## Co17 Y2 (space group R-3m)
DFT (r2SCAN) results
E_f: -0.1 eV per atom

## Ag2 F6 Pt1 (space group P-31m)
DFT (r2SCAN) results
E_f: -1.5 eV per atom

## Co1 Na5 O2 Se1 (space group P4/mmm)
r²SCAN+rVV10 results
E_f: -1.3 eV per atom

## SnGeO3 (space group R-3)
r²SCAN+rVV10 results
E_f: -1.7 eV per atom

## K1 O7 V3 (space group C2/m)
DFT (r2SCAN) results
E_f: -2.6 eV per atom

## Al4 Co1 Pt2 (space group R-3m)
DFT (PBEsol) results
E_f: -0.9 eV per atom

## quadruple perovskite YCu3Mn4O12
r²SCAN+U results
E_f: -1.9 eV per atom

## Cl2 Cs1 I1 (space group R-3m)
optB86b-vdW results
E_f: -1.3 eV per atom
observed: formation enthalpy -511 kJ/mol (powder, reaction calorimetry with aqueous silver nitrate)

## Ba4 K1 O5 (space group Immm)
DFT (PBEsol) results
E_f: -2.3 eV per atom

## AgTeO3 (space group P21/m)
r²SCANh results
E_f: -0.8 eV per atom

## Li2BaSi (space group Pmmn)
DFT (r2SCAN) results
E_f: -0.3 eV per atom

## Ag2HgGeTeS3 (space group Cm)
r²SCANh results
E_f: -0.3 eV per atom

## Be1 Cu2 S4 Sn1 (space group I-4)
r²SCAN+rVV10 results
E_f: -0.6 eV per atom

## Cu2 Fe1 S4 Sn1 (space group I-42m)
DFT (r2SCAN) results
E_f: -0.5 eV per atom
observed: formation enthalpy -417.3 kJ/mol (298.15 K, calorimetry of reaction from binary sulfides)

## Ge1 Rh1 Ta1 (space group Pnma)
DFT (r2SCAN) results
E_f: -0.6 eV per atom

## Cd2 Hf1 O4 (space group C2/m)
DFT (r2SCAN) results
E_f: -2.3 eV per atom

## Nb3 Sc2 Si3 (space group Amm2)
DFT (r2SCAN) results
E_f: -0.7 eV per atom

## Mo1 O7 Te1 Zn2 (space group P21)
hybrid DFT (HSE06) results
E_f: -1.6 eV per atom

## monoclinic V2O3
r²SCAN+U results
E_f: -2.5 eV per atom
observed: V2O3 (R-3c): formation enthalpy -1219 kJ/mol, or -2.527 eV/atom (298 K)

## Cu2 Se3 Ti1 (space group C2/m)
HSEsol results
E_f: -0.8 eV per atom

## O6 Sb1 Sc1 Zn2 (space group R3)
r²SCANh results
E_f: -2.2 eV per atom

## N2 Sm1 Th1 (space group R-3m)
DFT (PBEsol) results
E_f: -1.7 eV per atom

## MnNi5 (space group Cmmm)
DFT (r2SCAN) results
E_f: -0.1 eV per atom

## Cd2 O5 U1 (space group C2/c)
DFT (r2SCAN) results
E_f: -2.3 eV per atom